Calculated properties

| Compound | Symmetry | Case | Method | Remark | Result | experiment |
|---|---|---|---|---|---|---|
| tetragonal Cs₂TeBr₅Cl | I4mm | - | PBEsol | - | bulk modulus 11 GPa | - |
| MoSSe | P-6m2 | Bi substituting for Mo (next to 6 S), 1 in 8 | SevenNet-0 (machine-learned potential) | doubtful: it includes the strain energy of another functional's geometry | substitution energy 3.97 eV | - |
| fcc palladium | - | - | PBE | doubtful | density of states within about 0.4 eV of the Fermi level 1.608 states/eV per atom | - |
| vanadium dioxide(R) | - | (100) slab, 9.2 Å thick film | PBE | - | mean distance to the nearest neighbour 1.843 Å; distance between the film's outermost nuclei 8.848 Å; shortest distance between two atoms 1.757 Å | - |
| Pt | Fm-3m | - | PBEsol | - | Drude plasma energy (mean over directions) 8.879 eV; resistivity times mean free path, ρλ (mean over directions) 3.453 10⁻¹⁶ Ω m² | plasma energy = 5.15 eV (fcc, optical) |
| stishovite (SiO2) | P42/mnm | (001) surface, 4.0 Å film | r²SCAN+rVV10 | - | calculated smallest direct gap 3.028 eV | bulk SiO2 (P42/mnm): optical gap = 8.75 eV (single crystal, 290 K, optical absorption threshold) |
| AlIn3 | Pm-3m | - | PBE | - | density 6.150 g/cm³; mean distance to the nearest neighbour 3.285 Å; lattice constant a 4.646 Å; mean distance from Al to its 12 nearest neighbours 3.285 Å; mean distance from In to its 12 nearest neighbours 3.285 Å | - |
| rhombohedral Pt₂STe | R3m | 2D form, 1-layer | PBE+D3(BJ) | - | mean distance to the nearest neighbour 2.464 Å; height between the outermost atoms 3.959 Å; lattice constant a 3.742 Å | - |
| trigonal TaNbC | P3m1 | neutral interstitial oxygen atom (Oᵢ), 27-atom supercell | LDA | - | density of states within about 0.4 eV of the Fermi level 0.412 states/eV per atom | - |
| SnSi₃H | - | 2D form | vdW-DF-cx | - | electron affinity 3.91 eV | - |
| monoclinic In₄GaP₃As₂ | Cm | neutral antisite phosphorus on the indium sublattice (P_In) (site 1 of 4), 30-atom supercell | PBEsol | doubtful | net spin moment of the cell 0.102 μB; largest spin moment on one atom 0.015 μB | - |
| BaAl4 | I4/mmm | (100) surface, 6.9 Å film | PBE | - | work function 3.62 eV | - |
| WMoS₂Se₂ | - | phosphorus replacing selenium (P_Se) (next to 1 Mo and 2 W) in a sheet, 1 of 12 replaced | r²SCAN | - | calculated widest gap near the Fermi level 1.512 eV; calculated gap between filled and empty levels 0.000 eV | - |
| trigonal TaWCO(11-20) | P3m1 | 9.1 Å thick film | PBE | - | calculated band gap 0.00 eV | - |
| orthorhombic MgZnCd₂O₄ | Amm2 | - | LDA | - | electron effective mass 0.10 m_e | - |
| cubic tantalum (Ta) | Im-3m | (110) slab, 9.3 Å thick film | PBEsol | - | surface energy 2.58 J/m2 | Ta (bcc, Im-3m): mean surface energy = 2.9 J/m² (best value, extrapolated to 0 K) |